Simulation summary

InGaS<sub>3</sub> in C2/m, monoclinic, +2% (100) biaxial strain; GGA-PBE; lattice constant a 16.33 Å; unit-cell parameter b 3.874 Å; lattice constant c 7.365 Å; mass density 4.097 g/cm³; average nearest-neighbor distance 2.375 Å; minimum distance from Ga to its nearest neighbors 2.300 Å
B1 LaP; GGA-PBEsol (remark: without LO-TO splitting); top zone-centre optical mode 172 1/cm
CuTaO3 in R-3c, at 4 GPa; HSE03; theoretical bandgap energy 1.78 eV; vs measured: CuTaO3 (R-3c) at ambient pressure: band gap 2.23 eV (powder, diffuse reflectance)
Cd<sub>7</sub>S<sub>5</sub>Se<sub>2</sub> in R3m, rhombohedral, -3% (0001) biaxial strain; MACE-MPA-0 (machine-learned potential); V/N 26.4 Å^3/atom